Simulation summary

formula  symmetry  functional  remark  result  lab value
Cu3 La2 Pd4(1 5 1)  Cmce, No. 64  r²SCAN  -  surface energy 1.22 J/m²  -
La3 S6 Y1  R-3, No. 148  DD-RSH-CAM with spin-orbit coupling  -  calculated band gap 4.25 eV  -
MnPt  P4/mmm  phonons alone in PBEsol, with the spins held in order, at 300 K  relaxed again to an a axis 7% shorter than its try's  phonon-limited mean free path of electrons at 300 K 48.9 nm; phonon-limited resistivity at 300 K 10.93 μΩ cm  resistivity 21 μΩ cm (polycrystal, 300 K)
Al1 O3 Sc1  P63cm, No. 185  r2SCANh  -  volume 10.2 Å³ per atom  Al1 O3 Sc1 (Pnma): volume 9.30 Å³/atom (diffraction)